## MnCoPdAu6 (Cm)
PBEsol results
V/N: 15.7 Å^3/atom

## Hf5Fe4Al (P4/mmm)
MACE-MPA-0 (machine-learned potential) results
V/N: 16.1 Å^3/atom

## Cs2InH4F (P4/mmm, #123)
SevenNet-0 (machine-learned potential) results
V/N: 23.7 Å^3/atom

## BiGaSO6 (P312, #149)
PET-OMAD-S+D3(BJ) (machine-learned potential) results
V/N: 11.1 Å^3/atom

## Ag4InSnSb2 (P-4m2, #115)
rMS-RPBEl results
V/N: 21.7 Å^3/atom

## Mg5Pd4Pt (P4/mmm)
MACE-MPA-0 (machine-learned potential) results
remark: doubtful: it relaxed to a cell whose proportions differ from the given one's by over 8%
V/N: 16.0 Å^3/atom

## tetragonal CrB, under 10 GPa pressure
r2SCAN results
V/N: 8.0 Å^3/atom
experiment: CrB (Cmcm) at ambient pressure: volume = 8.50 Å³/atom (diffraction)

## SrAuGe2 (Cmcm, #63), -1% (001) biaxial strain
PBEsol results
V/N: 22.4 Å^3/atom

## LaFeSi (P4/nmm), -3% biaxial strain in the (100) plane
PBEsol results
V/N: 18.3 Å^3/atom

## Ta9Cu (Cmmm), at 3 GPa
r2SCAN results
V/N: 17.3 Å^3/atom

## Ti3NbAl8 (Cm, #8)
r2SCAN results
V/N: 15.8 Å^3/atom

## ScOI (C2/m), -2% biaxial strain in the (100) plane
HSE06+D3 results
V/N: 22.1 Å^3/atom

## Ta5Mn4Ni (P4/mmm)
PET-OMat-S (machine-learned potential) results
V/N: 14.4 Å^3/atom

## Ti2CoAl5 (P4/mmm), at 1.5 GPa
r2SCAN results
remark: doubtful
V/N: 14.6 Å^3/atom

## BaPb2Te3 (P-3m1, #164)
HSE06 results
V/N: 37.5 Å^3/atom

## Sn2Cd2Se3Te (C2/m)
PBEsol results
V/N: 25.5 Å^3/atom

## Ga2AlB2P5 (R3m, #160)
r2SCAN results
V/N: 16.8 Å^3/atom

## BaPbTiNbO6 (I4/mmm, #139), under 3 GPa pressure
r2SCAN results
V/N: 12.9 Å^3/atom

## C3H3N7S3 (P-1, #2)
r2SCAN+D3(BJ) results
V/N: 13.5 Å^3/atom

## MgLi2SiS2Se2 (Pm), Pm order with 50% unlike pairs
PBEsol results
V/N: 21.5 Å^3/atom

## Fe7Pb (I4/mmm)
PBEsol results
V/N: 12.4 Å^3/atom

## Ta2W3N5 (Amm2, #38), under 5 GPa pressure
r2SCAN results
V/N: 10.3 Å^3/atom

## B1 CaO, -1.2% (110) biaxial strain
HSE12 results
V/N: 13.5 Å^3/atom
experiment: unstrained CaO (Fm-3m): volume = 13.95 Å³/atom (298 K, diffraction)

## monoclinic YNbO4
r2SCAN results
V/N: 12.3 Å^3/atom
experiment: volume = 12.22 Å³/atom (diffraction)

## In3GaAl2As6 (Cm, #8)
HSE06 results
V/N: 25.4 Å^3/atom

## ZnTe (P63/mmc, #194)
r2SCAN results
remark: doubtful: it relaxed to a cell whose proportions differ from the given one's by over 8%
V/N: 30.4 Å^3/atom
experiment: ZnTe (F-43m): volume = 28.08 Å³/atom (diffraction)

## Rb2CuAgHfTe4 (C222)
PET-OMat-S (machine-learned potential) results
V/N: 34.6 Å^3/atom

## YbBiO4 (I41/amd, #141)
r2SCAN results
V/N: 14.9 Å^3/atom

## UNi4Zn (F-43m, #216)
SevenNet-l3i5 (machine-learned potential) results
V/N: 13.5 Å^3/atom

## TiRh3B (Pm-3m, #221)
vdW-DF2 results
V/N: 14.5 Å^3/atom

## GaAlBi2 (Pmm2), -1.5% biaxial strain in the (001) plane
BEEF-vdW results
V/N: 33.8 Å^3/atom

## SrPd5Ge2 (Immm), +1.2% biaxial strain in the (001) plane
r2SCAN results
V/N: 18.1 Å^3/atom